{"compound": "Co", "space_group": "Fm-3m", "system": "double counting: fixed, bands: r2scan, kelvin: 1500", "method": "r2SCAN+DMFT at 1500 K with a fixed double counting", "remark": "with mostly assumed scattering", "electronic thermal conductivity κ_e in the paramagnetic state at 1500 K from DMFT [W/m-K]": 79.8}
{"compound": "BaCaMgP2", "space_group": "Cmc21", "method": "r2SCAN", "ΔE_f [eV per atom]": -1.27}
{"compound": "LaCuAl3", "space_group": "I4mm", "method": "r2SCAN", "ΔE_f [eV per atom]": -0.51}
{"compound": "LiBeN", "space_group": "P2₁/c", "method": "Meep, on r2SCAN with the gap of HSE06", "flat-lens zone efficiency η under 532 nm illumination [%]": 27.8}
{"compound": "Sr₂Cu₂In", "space_group": "Immm", "system": "(011) facet", "method": "PBEsol", "work function Φ [eV]": 2.36}
{"compound": "Co3Ni13", "space_group": "Im-3m", "method": "r2SCAN+rVV10", "ΔE_f [eV per atom]": 0.01}
{"compound": "AgHgSeF", "space_group": "Pmma", "method": "r2SCAN", "volume per atom [Å³/atom]": 21.6}
{"compound": "Y₃CoO₆", "space_group": "Cmc2₁", "method": "r2SCAN+U", "net magnetic moment μ [μ_B/atom]": 0.40}
{"compound": "CuAu-ordered GaAlAs2", "space_group": "P-4m2", "system": "temperature: 300, grain: 20", "method": "Boltzmann equation in r2SCAN", "isotropic average of the lattice thermal conductivity tensor at 300 K (Boltzmann transport, r2SCAN meta-GGA) [W/m-K]": 42.99, "smallest eigenvalue of the κ_L tensor at 300 K (r2SCAN-BTE) [W/m-K]": 38.72, "κ_ph anisotropy ratio (max/min, 300 K, r2SCAN-BTE)": 1.17, "average phonon broadening relative to mode frequency at 300 K from the BTE with the r2SCAN functional [%]": 0.33, "off-diagonal share of the lattice thermal conductivity at 300 K from r2SCAN Boltzmann transport [%]": 0.07, "average lattice thermal conductivity at 300 K for a grain size of 20 nm (r2SCAN) [W/m-K]": 6.3, "experiment": "Al0.5Ga0.5As (alloy, F-43m): thermal conductivity 11 W/(m K) (alloy)"}
{"compound": "InAlN₂", "space_group": "Pna2₁", "method": "r2SCAN", "ε_∞ (r2SCAN)": 5.49}
{"compound": "ScAlCO", "space_group": "P6₃mc", "method": "AMSET without the carriers' screening of phonons (r2SCAN's bands fitted to HSE06's, with spin-orbit coupling)", "polar optical phonon (POP) fraction of intrinsic electron scattering at 600 K [%]": 95, "AMSET peak σS² along the most favourable axis divided by σS² along the least favourable axis at equal n-type doping and 600 K": 30.2, "peak n-type thermoelectric power factor S²σ at 600 K along the most favorable axis, from AMSET [μW/(cm K²)]": 28.7, "electrical conductivity at an electron concentration of 10¹⁹ cm⁻³ and 600 K (AMSET) [S/cm]": 30, "electron mobility at n = 10¹⁹ cm⁻³ and 600 K (AMSET) [cm² V⁻¹ s⁻¹]": 19}
{"compound": "MgIn2S4", "space_group": "Imma", "method": "TASK", "excess of the minimum direct energy gap over E_g (DFT, TASK functional) [eV]": 0.02}
{"compound": "CaCu₄P₂", "space_group": "P4₂/mnm", "method": "PBEsol", "electrical resistivity of a square nanowire 8 nm wide at 300 K [μΩ cm]": 20.5}
{"compound": "BaPdZn₃", "space_group": "Imma", "method": "r2SCAN", "ΔE_f [eV per atom]": -0.39}
{"compound": "TaReSi", "space_group": "P-62m", "method": "r2SCAN+rVV10", "net magnetic moment μ [μ_B/atom]": 0.00}
{"compound": "ZrFe₆Ge₆", "space_group": "P6/mmm", "method": "r2SCAN", "site magnetic moment (max.) [Bohr magnetons]": 2.54, "magnetization [T]": 0.00, "unsigned degree of spin polarisation at E_F [%]": 0.00, "FM stabilisation energy against the most favourable competing order [meV per magnetic atom]": -33, "experiment": "ordered moment 1.96 μB (for Fe, 2 K, powder neutron diffraction)"}
{"compound": "Heusler MgNi₂Sb", "method": "PBEsol", "bulk modulus B [GPa]": 128}
{"compound": "NaCaMgFeSi4O12", "space_group": "C2", "method": "r2SCAN+U, with HSE06's ε∞", "ε(0)": 8.3}
{"compound": "AuBi₃", "space_group": "R-3m", "method": "r2SCAN+rVV10", "volume per atom [Å³/atom]": 29.0}
{"compound": "wallisite TlPbCuAs₂S₅", "system": "treated as non-magnetic", "method": "r2SCANh", "calculated direct band gap [eV]": 2.21, "density ρ [g/cm^3]": 5.40, "experiment": "TlPbCuAs2S5 (wallisite, P-1): density 5.71 g/cm³ (calculated from X-ray cell)"}
{"compound": "Fe4CoAl2", "space_group": "R-3m", "method": "r2SCAN", "volume per atom [Å³/atom]": 12.0}
{"compound": "Nd5Mg2", "space_group": "C2/c", "method": "r2SCAN", "remark": "4f moments left out", "net magnetic moment μ [μ_B/atom]": 0.00}
{"compound": "TaIr₈", "space_group": "I4/mmm", "method": "the Boltzmann equation for a metal (on r2SCAN's electron-phonon coupling, with PBEsol's spin-orbit correction)", "conduction-electron mean free path at 300 K calculated with r2SCAN plus any correction for spin-orbit interaction [nm]": 4.9, "ρ_ph(300 K) from r2SCAN with any SOC correction [μΩ cm]": 23.37, "r2SCAN resistivity of a square wire of width 8 nm at 300 K, including any spin-orbit correction [μΩ cm]": 27.7, "Drude relaxation time at 300 K (r2SCAN, with any spin-orbit correction) [fs]": 8.5, "ρ_max/ρ_min over crystal directions": 1.56, "electrical resistivity due to phonon scattering at 300 K along the least resistive direction [μΩ cm]": 17.78}
{"compound": "Sc₄S₃", "space_group": "Cmmm", "method": "r2SCAN", "ω_p,mid/ω_p,max (principal values)": 0.85, "total solar absorptance of a smooth, flat surface [%]": 41, "daylight transmittance at a film thickness of 200 nm [%]": 0.00, "negative of the ratio of the real to the imaginary part of the permittivity at 555 nm": 0.65, "reflectance (555 nm) [%]": 58, "variation of reflectance R with polarisation at 555 nm [points]": 5}